{"formula": "Ge2PtS2Te", "sg": "P3m1", "xc": "GGA-PBEsol", "bulk modulus B0 [GPa]": 77}
{"formula": "Zr4S3SeTe4", "sg": "P3m1", "case": "fixed Sn4S3SeTe4 cell", "xc": "HSE06", "theoretical direct gap Eg,dir [eV]": 0.767}
{"formula": "SnSiGe2", "sg": "P-4m2", "xc": "GGA-PBEsol", "remark": "without LO-TO splitting", "top zone-centre optical mode [1/cm]": 363}
{"formula": "Ir2Bi2SeS", "sg": "P2_1", "xc": "DD-r2SCANH", "theoretical bandgap [eV]": 1.06}
{"formula": "Ag2AlAsS4", "sg": "P1", "xc": "r²SCAN", "mh* (harmonic average over directions) [m_e]": 1.011}
{"formula": "Nb2Fe", "sg": "P-3m1", "xc": "HSE12s", "remark": "doubtful: a missing or small moment may come from starting with too little spin, or none", "volume per atom [Å³/atom]": 15.4}
{"formula": "In3Ga3SeS2Te3", "sg": "P1", "xc": "rVV10", "bulk modulus B0 [GPa]": 24}
{"formula": "HfRh4Zn2Ga", "sg": "P4/mmm", "xc": "r²SCAN", "unit cell dimension a [angstrom]": 4.292, "lattice constant c [angstrom]": 6.165, "mass per unit volume [g/cm³]": 11.56, "mean nearest-neighbour distance [angstrom]": 2.621}
{"formula": "ZrWNb2", "sg": "Fm-3m", "xc": "HSE06", "near-Fermi-level density of states (DOS, window half-width ≈ 0.2 eV) [states/eV per atom]": 1.151, "average electron speed at the Fermi level [10⁵ m/s]": 5.516}
{"formula": "CaNi3In2", "sg": "P6/mmm", "xc": "PET-OMat-S (machine-learned potential)", "volume per atom [Å³/atom]": 18.0}
{"formula": "V3Mo", "sg": "P4/mmm", "xc": "PBEsol+DMFT", "largest lasting magnetic moment of any d shell in the paramagnetic regime [Bohr magnetons]": 0.403, "max. instantaneous d moment [Bohr magnetons]": 1.924, "effective mass enhancement": 1.298}
{"formula": "RbMgAuSe2", "sg": "P2/c", "xc": "SevenNet-l3i5 (machine-learned potential)", "volume per atom [Å³/atom]": 30.0}
{"formula": "InGa2P2As", "sg": "I-4m2", "case": "+1.2% (001) biaxial strain", "xc": "BEEF-vdW", "volume per atom [Å³/atom]": 24.2}
{"formula": "ZnHg3W2O8", "sg": "P1", "xc": "N12-SX", "remark": "doubtful: it includes the strain energy of another functional's geometry", "energy of mixing ΔE_mix (reference states: Zn2WO4 and Hg2WO4, both in space group C2/c) [meV atom⁻¹]": -53.83}
{"formula": "TaNiGa", "sg": "P-6m2", "xc": "WC", "remark": "doubtful: it includes the strain energy of another functional's geometry", "formation enthalpy [eV/atom]": -0.31}
{"formula": "Ti2Ni", "sg": "I4/mcm", "xc": "HSE12s", "theoretical bandgap [eV]": 0.00}
{"formula": "NiAs-type AlAs", "sg": "P63/mmc", "case": "+2.4% biaxial strain in the (0001) plane", "experiment": "unstrained AlAs (zinc blende, F-43m): highest zone-centre phonon 363 cm⁻¹ (Raman)", "xc": "GGA-PBEsol", "remark": "without LO-TO splitting", "top zone-centre optical mode [1/cm]": 402}
{"formula": "SrCoO2", "sg": "P3_121", "xc": "SCAN+rVV10", "largest on-site spin moment [Bohr magnetons]": 2.590}
{"formula": "NbZn", "sg": "P21/m", "xc": "PET-MAD-S 1.6 (machine-learned potential)", "shear modulus (VRH average) [GPa]": 65.93, "Hill-averaged Young's modulus [GPa]": 171.5, "VRH Poisson's ratio": 0.301, "polycrystalline longitudinal sound velocity [km s⁻¹]": 5.322, "transverse elastic wave velocity in the polycrystal [km s⁻¹]": 2.840, "Debye temperature from elastic constants [K]": 374.2}
{"formula": "PtNi2Ge4", "sg": "R-3m", "xc": "HSE06", "bulk modulus B0 [GPa]": 143}
{"formula": "ZrZn3", "sg": "P63/mmc", "xc": "vdW-DF-cx", "remark": "doubtful: it includes the strain energy of another functional's geometry", "formation enthalpy [eV/atom]": -0.31}
{"formula": "TaW2N3", "sg": "P31m", "xc": "GGA-PBEsol", "near-Fermi-level density of states (DOS, window half-width ≈ 0.4 eV) [states/eV per atom]": 0.592}
{"formula": "TaMo2Cu6Al3", "sg": "Cmmm", "xc": "HSE06", "volume per atom [Å³/atom]": 13.4}
{"formula": "Sr2CaO3", "sg": "P-3m1", "case": "+0.5% biaxial strain in the (0001) plane", "xc": "rigid-ion Morse (force field)", "volume per atom [Å³/atom]": 15.9}